First-principles data

Within r²SCAN, the (11-20) surface of Pb3SSeTe (P3m1) (8.7 Å film) is found to have an E_vac − E_CBM of 3.52 eV.

Within GGA-PBEsol, ordered CdTe0.5Se0.5 (P-4m2) is found to have a maximum phonon frequency at Γ (simulation cell) of 173.3 1/cm and an energy relative to the composition-weighted average of CdTe and CdSe in their F-43m forms of 13.54 meV/atom.

A freestanding sheet of ZrSnS4 (P2/m) (1L nanosheet) was studied in LDA (remark: doubtful: the gap is so narrow that the bands may be crossed or inverted), where its theoretical min. direct gap equals 0.664 eV.

Within GGA-PBEsol, a neutral Li interstitial in Ge3N4 (I-43d) (28-atom cell) is found to have a maximum atomic displacement in the host lattice of 0.215 Å.

Within GGA-PBEsol, ZnCd2Hg3Te6 (P1) is found to have an energy relative to the composition-weighted average of ZnHgTe2 and CdHgTe2 in their Cm forms of 1.722 meV/atom.

Within PET-MAD-S 1.6 (machine-learned potential), Be3La2As4 (P-6m2) is found to have an incompressibility of 63 GPa.

Within r²SCAN, the neutral ruthenium vacancy (V_{Ru}) (next to 2 Ge, 6 Ru and 5 Si) in ordered RuGe0.25Si0.75 (R3) (32-atom supercell) is found to have an average displacement of first-nearest-neighbor atoms away from the defect site of -0.069 Å and a maximum atomic displacement in the host lattice of 0.216 Å.

Within GGA-PBEsol, cinnabar-type mercury(II) selenide (P3121) is found to have a theoretical min. direct gap of 0.691 eV. As measured, HgSe (F-43m) has a band gap of 0.0 eV (zero-gap material).

CdHg2Te3 (Imm2) was studied in PET-OMat-S (machine-learned potential), where its ΔE_f equals -0.26 eV atom⁻¹.

The (110) surface of zinc blende indium monobismuthide (thickness t = 19.4 Å) was studied in GGA-PBE, where its mean nearest-neighbor separation equals 2.956 Å, its film thickness t from the outermost nuclear positions equals 17.58 Å and its closest atom–atom distance equals 2.939 Å.

B3 aluminum monophosphide was studied in GFN1-xTB (tight binding), where its mean atomic volume equals 21.5 Å^3/atom.

Within SevenNet-0 (machine-learned potential), P substituting for Te in TaTe2 (P63/mmc) (1 in 16) (remark: doubtful: it includes the strain energy of another functional's geometry) is found to have a substitution energy E_sub of -0.11 eV.

ScAlO3 (scandium orthoaluminate) (R3m) was studied in SevenNet-l3i5+D3(BJ) (machine-learned potential), where its mean atomic volume equals 10.4 Å^3/atom. In experiments on ScAlO3 (Pnma), the volume is 9.30 Å³/atom (293 K, diffraction).

The (100) surface of K3AuGe4 (Pmmn) (thickness t = 9.9 Å) was studied in GGA-PBEsol, where its E_surf equals 0.37 J m⁻².

Within LDA, the neutral copper vacancy (V_{Cu}) (site 2 of 2) in BaCu3O4 (Cmmm) (32-atom supercell) is found to have an average displacement of first-nearest-neighbor atoms away from the defect site of 0.206 Å and a maximum atomic displacement in the host lattice of 0.233 Å.

Within GGA-PBEsol, the (001) surface of RuCoSi2 (P21) (thickness t = 4.6 Å) is found to have a density of states within about 0.2 eV of the Fermi energy of 0.732 states/eV per atom, a spin polarization near the Fermi level of -5.43 % and a largest on-site spin moment of 0.082 μB.

A (110)-oriented film of NiPt (approximately 8 Å thick, {100} in cubic notation, with aluminum replacing the outermost platinum) was studied in GGA-PBEsol, where its electron work function equals 4.63 eV.

Within GGA-PBEsol, the (110) surface of CoCu2 (Fm-3m) (thickness t = 9.8 Å) is found to have a density of states within about 0.2 eV of the Fermi energy of 1.615 states/eV per atom, a spin polarization near the Fermi level of -83.94 % and a largest on-site spin moment of 1.852 μB.

Within GGA-PBEsol, fluorine at the oxygen position (F_{O}) in NaO4I (C2/c) (1/16 substitution) is found to have a substitution energy E_sub of -1.36 eV.

Within optB88-vdW, the (11-20) surface of ordered Cd0.5Hg0.5Te (P3m1) (thickness t = 9.1 Å) (remark: doubtful: it includes the strain energy of another functional's geometry) is found to have an E_surf of 0.23 J m⁻².

Within HSE06@PBE, the (0001) surface of alpha-quartz germanium(IV) oxide (thickness t = 9.4 Å) is found to have an E_vac − E_CBM of 4.59 eV.

Within LDA, PdNiSi2 (P21/m) is found to have a ΔE_f of -0.60 eV atom⁻¹.

HfZrWN3 (C2) was studied in LAK, where its density of states within about 0.4 eV of the Fermi energy equals 0.274 states/eV per atom.

Within GGA-PBE, Ni2PAsS2 (P21) is found to have a density of states within about 0.4 eV of the Fermi energy of 0.508 states/eV per atom.